First-principles data

We ran PBEsol on ordered Zr0.4Ti0.6N (R-3m, rhombohedral) ((0001) biaxial strain, ε = +1.5%) and found that its out-of-plane strain ε⊥ for the (0001) orientation is -1.193 %.
When a sheet of AsSbSeTe2 is calculated with TPSS, the calculated band gap is 0.34 eV.
When ordered AlAs0.5Sb0.5 (P-4m2, tetragonal) is calculated with TPSS, the ΔEf is -0.28 eV/atom.
We ran LDA on Mg2CdZnO4 (P4/mmm) and found that its cell volume per atom is 10.3 Å³/atom.
When ordered Ge0.5Si0.5O2 (P2_1/c, monoclinic) (uniaxially strained by +0.5% along [100]) is calculated with rigid-ion Morse (force field), the cell volume per atom is 8.9 Å³/atom.
When Ga4PAs3 (R3m) (-0.5% biaxial strain in the (0001) plane) is calculated with PBE, the a is 4.001 Å, the c is 39.49 Å, the theoretical density is 4.865 g/cm3, the average nearest-neighbor distance is 2.440 Å, the smallest first-neighbour distance of gallium is 2.388 Å and the longest Ga–neighbour distance in the first coordination sphere is 2.488 Å.
When Be12 V1 (I4/mmm, tetragonal) is calculated with PBE, the total magnetic moment per atom is 0.04 μB per atom.
When As3 Ga4 In3 Sb4 (R3m, rhombohedral) is calculated with PBE, the ΔEf is -0.18 eV/atom.
When Sn2O3 (Cmcm) is calculated with r2SCAN+rVV10 (remark: doubtful: it includes the strain energy of another functional's geometry), the ΔEf is -1.65 eV/atom.
When KAlHf2S5O (Amm2) (on the lattice of RbAlHf2S5O) is calculated with PBE, the average nearest-neighbor distance is 2.313 Å and the average of the 10 shortest interatomic distances from the K site is 3.416 Å.
We ran PBE on Mn2 Os1 Sc3 Si3 (Amm2, orthorhombic) and found that its cell volume per atom is 15.8 Å³/atom.
We ran GLLB-SC on Ga1 O6 Y3 (Cmc2_1, orthorhombic) (remark: doubtful) and found that its harmonic average of the effective mass of holes over crystal directions is 1.846 mₑ.
We ran PBE on Rh1 Ru1 (C2/m, monoclinic) ((100) biaxial strain, ε = +0.8%) and found that its longest Ru–neighbour distance in the first coordination sphere is 2.750 Å and its out-of-plane strain ε⊥ for the (100) orientation is -0.364 %.
When C1 N2 Nb1 Zr2 (Immm, orthorhombic) is calculated with PBE, the cell volume per atom is 11.9 Å³/atom.
We ran PBEsol on Co3 Ge2 Pt1 Si2 (Amm2, orthorhombic) (remark: doubtful: it includes the strain energy of another functional's geometry) and found that its ΔEf is -0.34 eV/atom.
We ran PET-OMat-S (machine-learned potential) on ordered Mg0.5Zn0.5O (P-4m2, tetragonal) ((001) biaxial strain, ε = -1.5%) and found that its cell volume per atom is 12.2 Å³/atom.
When Ge1 Pt2 (P6_3/mmc, hexagonal) is calculated with PBEsol, the cell volume per atom is 15.3 Å³/atom.
When S3 Si1 Sr1 (R3m, rhombohedral) is calculated with rev-vdW-DF2 (remark: doubtful: the gap is so narrow that the bands may be crossed or inverted), the calculated band gap is 0.05 eV.
We ran CHGNet 0.3.0 (machine-learned potential) on Hf2TiTaO8 (P2) and found that its cell volume per atom is 13.5 Å³/atom.
When hexagonal tungsten mononitride (P-6m2, hexagonal) is calculated with LDA, the cell volume per atom is 10.0 Å³/atom. Experiment gives it a volume of 10.23 Å³/atom (diffraction).
When Ge1 Pt6 Si2 (P-62m, hexagonal) (ε = -3% along [11-20], all other strain components zero) is calculated with PBEsol, the average DOS within approximately ±0.2 eV of the Fermi level is 0.204 states/eV per atom, the energy difference ΔE with respect to the unstrained lattice is 12.07 meV atom⁻¹ and the uniaxial stress σ (positive in tension) is -8.981 GPa.
We ran PBEsol on RbWO3 (Pm-3m) and found that its ΔEf is -2.14 eV/atom.
We ran PBE on a two-dimensional (2D) nanosheet of lead selenide and found that its electron affinity χ is 3.24 eV.
We ran PBEsol on Ga3AlN4 (Cm) (-1.2% uniaxial strain along [001]) and found that its cell volume per atom is 11.1 Å³/atom.
We ran PBEsol on potassium niobate (Amm2, orthorhombic) (starting from the Amm2 structure) and found that its calculated direct band gap is 2.544 eV.
We ran PBEsol on a two-dimensional (2D) nanosheet of germanium selenide and found that its electron affinity χ is 3.42 eV.
When B1 N2 Sb1 (P-6m2, hexagonal) is calculated with rVV10, the average DOS within approximately ±0.2 eV of the Fermi level is 0.468 states/eV per atom and the mean magnitude of the group velocity on the Fermi surface is 4.765 10⁵ m/s.
When ZrGeO4 (P-4m2) is calculated with r2SCAN (remark: doubtful: it includes the strain energy of another functional's geometry), the ΔEf is -2.53 eV/atom.
When Sc3B5N8 (Imm2) (on the lattice of Al3B5N8) is calculated with PBE+D3(BJ), the calculated band gap is 0.00 eV.
We ran PW91 on Ni1 S2 Se2 Ti2 (C2/m, monoclinic) (remark: doubtful: it includes the strain energy of another functional's geometry) and found that its ΔEf is -1.05 eV/atom.
When Al2PAs (P3m1) is calculated with GFN1-xTB (tight binding), the cell volume per atom is 21.4 Å³/atom.
When Al1 O4 V2 (Fd-3m, cubic) is calculated with MACE-MPA-0 (machine-learned potential), the cell volume per atom is 10.7 Å³/atom. As measured, it has a volume of 9.82 Å³/atom (diffraction).